First-principles data

Task: estimate the r2SCAN result for hexagonal TaNb4N5 (P-6m2).
Answer: cell parameter a 2.950 angstrom, c-axis length 14.40 angstrom, ρ_calc 9.526 g/cc and average nearest-neighbor distance ⟨dNN⟩ 2.228 angstrom

Q: What does PBE+D3(BJ) give for trigonal Re2SSe3 (P3m1)?
A: The ρ_calc is 9.690 g/cc, the average nearest-neighbor distance ⟨dNN⟩ is 2.480 angstrom, the cell parameter a is 3.170 angstrom, the c-axis length is 12.63 angstrom and the Re-site bond length averaged over the 6 nearest neighbours is 2.500 angstrom.

Task: estimate the PET-OMat-S (machine-learned potential) result for Fe3RhN (Pm-3m).
Answer: mean atomic volume 11.3 A^3/atom

Q: What does PET-OMAD-S+D3(BJ) (machine-learned potential) give for CdZn2Te3 (C2221) (+1.5% biaxial strain in the (100) plane)?
A: The E_strain is 2.199 meV per atom and the avg. in-plane stress (+ = tension) is 0.798 GPa.

Q: What does r2SCAN give for trigonal HfNb2N3 (P-3m1)?
A: The mean density of states in a window of roughly ±0.2 eV centred on EF is 0.417 states/eV per atom.

Q: What does PBE give for monoclinic MgCdSn2O6 (Cm) (-3% uniaxial strain along [100]) (remark: doubtful)?
A: The mh* (harmonic average over directions) is 5.342 m_0.

Task: estimate the revTPSS result for trigonal V2WMoTe8 (P3m1) (-1% biaxial strain in the (0001) plane).
Answer: net spin moment 0.15 Bohr magnetons per atom

Task: estimate the HSE06+D3(BJ) result for cubic Sr2HfSnO6 (Fm-3m).
Answer: calculated VBM–CBM gap 5.81 eV

Q: What does PBE+D3(BJ) give for TaNbSSe3 (P3m1) (+1.5% biaxial strain in the (0001) plane)?
A: The mean atomic volume is 20.7 A^3/atom.

Q: What does PBE give for cubic Tl3VSe4 (I-43m) (remark: doubtful)?
A: The mh* (harmonic average over directions) is 1.090 m_0.

Task: estimate the PBEsol result for ZnGeN2 (P3m1) (on the lattice of ZnSiN2).
Answer: bulk modulus K 247 GPa

Task: estimate the PBE result for rhombohedral Mn5S4Se (R3m) (on the lattice of Cd5S4Se).
Answer: mh* (harmonic average over directions) 0.441 m_0 and largest atomic spin magnetic moment 4.793 μ_B

Q: What does PET-OMat-S+D3(BJ) (machine-learned potential) give for cubic Na2O (Fm-3m) (+2.4% uniaxial strain along [111])?
A: The mean atomic volume is 13.9 A^3/atom.
In the lab, unstrained Na2O (Fm-3m) shows a volume of 14.25 Å³/atom (diffraction).

Task: estimate the HSE06@PBE result for monoclinic Sn3GeO8 (P2) (+2% uniaxial strain along [010]).
Answer: calculated minimum vertical band gap 2.948 eV

Q: What does GW (G0W0 from PBE) give for SrAl2TiO6 (R32)?
A: The calculated minimum vertical band gap is 3.499 eV.

Q: What does GFN1-xTB (tight binding) give for monoclinic Ni4GeSi3 (P21) (-3% biaxial strain in the (001) plane) (remark: doubtful: it relaxed to a cell whose proportions differ from the given one's by over 8%)?
A: The mean atomic volume is 13.6 A^3/atom.